Boltzmann equation in r²SCAN+U run on NiV2O6 (P-1) (remark: without scattering by spins) finished: lattice thermal conductivity anisotropy κ_max/κ_min at room temperature (r2SCAN+U, BTE) = 1.47, lattice thermal conductivity along the least conductive direction at room temperature (BTE, r2SCAN+U) = 4.67 W m-1 K-1, r2SCAN+U BTE lattice thermal conductivity κ_lat at room temperature, averaged over x, y and z = 5.82 W m-1 K-1, κl,avg at room temperature and grain size d = 20 nm from r²SCAN+U = 2.79 W m-1 K-1
an optimally tuned hybrid with spin-orbit coupling run on CuGa3P2Se2 (P-4m2, #115) finished: theoretical band gap Eg = 1.72 eV
HSE06 run on Ag2ZnIn2S5 (C222_1, #20) finished: theoretical band gap Eg = 1.72 eV
r²SCAN+rVV10, at 300 K with vibrations run on monoclinic NbTe2 (C2/m, #12) finished: equilibrium volume at room temperature (r2SCAN + phonons) = 27.00 A^3/atom; vs experiment: volume = 26.20 Å³/atom (diffraction)
AMSET without the carriers' screening of phonons (r²SCAN's bands fitted to HSE06's, with spin-orbit coupling) run on Cd2GeSiP4 (I-4, #82), temperature: 900, bands: hse06, carriers: holes, doping: 19 finished: AMSET-calculated hole mobility μh at 900 K = 25 cm2/V·s, AMSET hole mobility along the second-best axis at 900 K = 23 cm2/V·s, Fröhlich scattering fraction for holes in the impurity-free crystal at 900 K = 91 %, inverse hole lifetime due to polar phonons in the impurity-free crystal at 900 K = 90.5 per ps, hole mobility at p = 10¹⁹ cm⁻³ and 900 K (AMSET) = 20 cm2/V·s, σ (p = 10¹⁹ cm⁻³, 900 K, AMSET) = 31 S/cm
r2SCAN run on Sc2Ni3 (Cmce, #64) finished: Fermi velocity (RMS average) = 2.59 10⁵ m/s, plasma energy along the a direction = 2.58 eV, ωp,b = 2.72 eV, ħω_p,c = 2.59 eV
r²SCAN's bands fitted to HSE06's (with spin-orbit coupling) run on Ag2BiO3 (Pnn2, #34) finished: SOC-included HSE06 gap of the input bands = 1.70 eV
r²SCAN+rVV10 run on SO3 (P2_1/c, #14) finished: B0 = 17 GPa
a fit to the RPA's screening (on r²SCAN's bands) run on γ-Ca2SiO4 finished: screening parameter = 1.41 Å⁻¹
Boltzmann equation in r²SCAN, with W's mass set to 58.7 run on NiWO4 (P2/c), temperature: 300, mass of: W, mass: 58.7 finished: r²SCAN BTE mode-averaged phonon linewidth normalized by frequency at room temperature with mass substitution on one element = 1.50 %, wave-like tunneling fraction of the lattice thermal conductivity at room temperature from the Boltzmann transport equation in r2SCAN with the mass of one element altered = 3.47 %, relative weight of four-phonon processes in the scattering of heat-conducting phonons at room temperature after changing the mass of one atomic species (r2SCAN Boltzmann transport) = 4.0 %, κ-weighted median phonon MFP at room temperature with mass substitution on one element (Boltzmann transport, r2SCAN meta-GGA) = 27.9 nm
PBEsol run on Hf2TaMn3(01-12) slab (P-3m1, #164), non-spin-polarized finished: WF = 4.48 eV
r²SCAN+rVV10 run on Th5As4Te (C2/m, #12) finished: E_form = -1.53 eV per atom
HSE06 run on (NO2)TaF6 (Cmmm, #65) finished: theoretical band gap Eg = 6.06 eV
r2SCAN run on NbNi5Cu2 (I4/mmm, #139) finished: current spin polarization (I_maj − I_min)/(I_maj + I_min) = 2 %, ħω_p (minimum over directions) = 3.15 eV, ħω_p (largest principal component) = 3.49 eV, electron mean free path–resistivity product λρ_0 = 13.2 10⁻¹⁶ Ω m², ρ0λ along the optimal transport axis = 11.9 10⁻¹⁶ Ω m², resistivity–mean free path product along the least favorable axis = 14.1 10⁻¹⁶ Ω m²
r2SCAN run on Lu2V2O7 (C2/m) finished: ρ_calc = 6.13 g cm⁻³, energy above the convex hull of competing phases = 50 meV/atom, cohesive energy = 6.62 eV per atom
Boltzmann equation in PET-MAD, on a structure that the potential relaxed and DFT didn't run on Ca4Nb2O9 (P-3c1, #165), temperature: 300 finished: Tr(κL)/3 at room temperature (BTE, ML interatomic potential) = 4.39 W m-1 K-1, isotropic average of κl at room temperature in the absence of isotopic disorder (MLFF-based Boltzmann transport calculation) = 4.47 W m-1 K-1, average fractional linewidth Γ/ω at room temperature from the phonon BTE with an ML potential = 2.38 %, proportion of lattice thermal conductivity due to interband phonon tunnelling at room temperature (Boltzmann transport, machine-learned interatomic potential) = 12.30 %, τ_4ph⁻¹/τ_tot⁻¹ for heat-carrying phonons at room temperature (machine-learned potential, Boltzmann equation) = 4.1 %, MLIP-BTE mean free path Λ50 at 50% thermal conductivity accumulation at room temperature = 27.5 nm
r²SCAN+rVV10 run on TlCuTiS3 (P21/m) finished: lattice contribution to the thermal conductivity at room temperature, maximized over direction (Boltzmann equation, r2SCAN functional) = 2.36 W m-1 K-1
r2SCAN run on ZnPtO3 (R3c, #161) finished: net magnetization = 0.00 Bohr magnetons per atom
HSE06 run on Rb2BaO2 (P2_1/c, #14) finished: theoretical band gap Eg = 2.92 eV
r²SCAN+rVV10 run on Y3AsTe3 (P2_1/m, #11) finished: atomic volume = 31.3 A^3/atom
Meep, on r²SCAN run on SmSbS (P4/nmm, #129) finished: WGP extinction ratio at 365 nm = 20.5 dB, wire grid polarizer transmission (365 nm) = 68 %
r2SCAN run on Mn2CrI4Br2 (C2/m, #12) finished: modulus of rigidity (G) = 7 GPa, Young's modulus = 19 GPa
r2SCAN run on α-LaB3O6 finished: aa component of the lattice thermal conductivity tensor at room temperature (BTE with r2SCAN force constants) = 7.04 W m-1 K-1, r2SCAN lattice thermal conductivity κL in the b direction at room temperature from the phonon Boltzmann equation = 3.45 W m-1 K-1, κL,c(300 K) from DFT (r2SCAN) + phonon BTE = 3.48 W m-1 K-1, phonon mean free path at 50% cumulative lattice thermal conductivity at room temperature (BTE, r2SCAN) = 14.8 nm, direction-averaged phonon thermal conductivity of the isotopically pure crystal at room temperature from the Boltzmann transport equation with r2SCAN = 5.81 W m-1 K-1, 4-phonon to total scattering rate ratio for heat-carrying modes (phonon BTE, r2SCAN, 300 K) = 12.8 %
r2SCAN run on Sc6Ir7Ga16 (Fm-3m, #225) finished: ρ_calc = 9.63 g cm⁻³, energy above the convex hull of competing phases = 58 meV/atom, cohesive energy = 4.82 eV per atom, density of states at the Fermi energy = 0.52 per eV per atom
PBEsol run on defect chalcopyrite ZnGa2S4 (I-4, #82), temperature: 300 finished: largest principal value of the PBEsol BTE lattice thermal conductivity tensor at room temperature = 15.60 W m-1 K-1, PBEsol-BTE mean phonon thermal conductivity at room temperature neglecting phonon-isotope scattering = 13.52 W m-1 K-1, four-phonon scattering fraction for heat-carrying phonons at room temperature (BTE, PBEsol) = 8.0 %, phonon mean free path at 50% cumulative lattice thermal conductivity at room temperature (BTE, PBEsol) = 143.4 nm, phonon thermal conductivity in the a direction at room temperature from the BTE with PBEsol force constants = 11.87 W m-1 K-1, PBEsol phonon thermal conductivity in the b direction at room temperature from Boltzmann transport theory = 11.87 W m-1 K-1
r²SCAN+U run on AlMoO4 (Cmmm, #65) finished: ρ_calc = 5.17 g cm⁻³
the bands' velocities (r²SCAN, with PBEsol's spin-orbit correction) run on Sc3SnN2 (P6_3/mmc, #194) finished: unscreened plasma frequency (r2SCAN, spin-orbit corrected where applicable) = 3.63 eV
r²SCAN+D4 run on Ge3Te4 (R-3m) finished: modulus of rigidity (G) = 8 GPa, Young's modulus = 22 GPa
perturbation theory (r²SCAN) run on CsLaZnTe3 (Cmcm, #63) finished: AMSET input high-frequency relative permittivity = 5.8
r2SCAN run on AgCuAl2S4 (I-4, #82), temperature: 300 finished: lattice contribution to the thermal conductivity at room temperature, maximized over direction (Boltzmann equation, r2SCAN functional) = 2.15 W m-1 K-1, direction-averaged phonon thermal conductivity of the isotopically pure crystal at room temperature from the Boltzmann transport equation with r2SCAN = 2.04 W m-1 K-1, 4-phonon to total scattering rate ratio for heat-carrying modes (phonon BTE, r2SCAN, 300 K) = 21.6 %, phonon mean free path at 50% cumulative lattice thermal conductivity at room temperature (BTE, r2SCAN) = 61.8 nm, aa component of the lattice thermal conductivity tensor at room temperature (BTE with r2SCAN force constants) = 2.15 W m-1 K-1, r2SCAN lattice thermal conductivity κL in the b direction at room temperature from the phonon Boltzmann equation = 2.15 W m-1 K-1
r2SCAN run on Zn2PI (Pna2_1, #33) finished: theoretical band gap Eg = 2.43 eV
r2SCAN run on VWB2 (Amm2, #38) finished: Fermi velocity (RMS average) = 5.32 10⁵ m/s, plasma energy along the a direction = 5.94 eV, ωp,b = 4.93 eV, ħω_p,c = 6.20 eV